Crystal	Space group	Functional	SOC-corrected r2SCAN band gap [eV]	experimental value
Sr3O(CO4)	I4/mcm	r2SCAN + SOC	5.47	-
monoclinic ordered Cs1.5Na0.5AgP	Pm	r2SCAN + SOC	1.15	-
monoclinic Sr2GeSb2	P21/c	r2SCAN + SOC	0.43	-
triclinic MgAuF5	P-1	r2SCAN + SOC	2.74	-
orthorhombic Ta3O7F	Cmmm	r2SCAN + SOC	2.78	-
orthorhombic K2CuP	Cmcm	r2SCAN + SOC	1.31	-
triclinic C14H15NO	P-1	r2SCAN + SOC	3.69	-
trigonal TlYHgF6	P312	r2SCAN + SOC	3.31	-
trigonal KCaYCl6	P-31c	r2SCAN + SOC	5.79	-
rhombohedral TlSrSeI	R3m	r2SCAN + SOC	2.56	-
orthorhombic Rb7Au5O2	Immm	r2SCAN + SOC	0.71	-
monoclinic SrCa2Sn3Te6	C2/m	r2SCAN + SOC	1.17	-
monoclinic Li2SrThSe4	P2/m	r2SCAN + SOC	2.01	-
rhombohedral TlYO3	R-3	r2SCAN + SOC	2.03	-
monoclinic Ag3RuF7	Cm	r2SCAN + SOC	0.95	-
monoclinic ZnTeO4	C2/c	r2SCAN + SOC	2.23	-
trigonal GeSi2H	P-3m1	r2SCAN + SOC	0.80	-
triclinic Rb2PbGeCl6	P1	r2SCAN + SOC	1.39	-
triclinic P2N7H12Br	P-1	r2SCAN + SOC	5.09	-
(H3O)Br·2H2O	P1	r2SCAN + SOC	4.54	-
Sr2PoBr2	P-3m1	r2SCAN + SOC	2.50	-
C3H10ClNO3	P212121	r2SCAN + SOC	5.66	-
LaWN3	R3c	r2SCAN + SOC	1.37	band gap = 1.2 eV (powder)
triclinic C12H13NO8	P-1	r2SCAN + SOC	3.32	-
orthorhombic MgSiP2	Pna21	r2SCAN + SOC	2.12	MgSiP2 (chalcopyrite, I-42d): band gap = 2.34 eV (UV-vis-NIR transmittance)
Fr4I3Cl	Cmmm	r2SCAN + SOC	3.79	-
orthorhombic NaCd2F5	Cmcm	r2SCAN + SOC	4.06	-
CuBe2GaSe4	I-42m	r2SCAN + SOC	1.94	-
C7H11ClN2O2S	P-1	r2SCAN + SOC	3.49	-
monoclinic Ba2Ag5BiS6	C2/m	r2SCAN + SOC	0.98	-
triclinic C13H15Cl2NO2	P-1	r2SCAN + SOC	2.02	-
rhombohedral SrPbU2O8	R-3m	r2SCAN + SOC	1.78	-